## monoclinic CaCrTaO5 [C2/c]
PBE+U results
largest spin moment on one atom: 2.870 μB

## tetragonal CrNbO4 [I-4m2], +1% biaxial (110) strain at constant perpendicular cell length
DFT (PBEsol) results
remark: doubtful: differences from other cells or methods may come from unequal k-meshes, smearings or other settings
largest spin moment on one atom: 2.345 μB

## orthorhombic VNF [Cmmm], lattice fixed to that of NbNF
HSE06 hybrid DFT results
largest spin moment on one atom: 1.522 μB

## hexagonal Ag8VO6 [P63cm]
r2SCAN meta-GGA results
largest spin moment on one atom: 0.000 μB

## La2ScTiO6 [P4/mmm], at 4 GPa
RPBE results
remark: doubtful
largest spin moment on one atom: 0.299 μB

## rhombohedral CdFeC2O6 [R-3]
PBEsol+U results
largest spin moment on one atom: 3.779 μB

## rhombohedral Cr2Te3 [R-3]
HSE06 hybrid DFT results
largest spin moment on one atom: 3.133 μB
experimental value: Cr2Te3 (trigonal, Cr-deficient NiAs-type, P-31c): ordered moment = 2.6 μB (for Cr, neutron diffraction)

## monoclinic FeNbO4 [P2/c]
HSE06 hybrid DFT results
remark: not the ground state
largest spin moment on one atom: 4.023 μB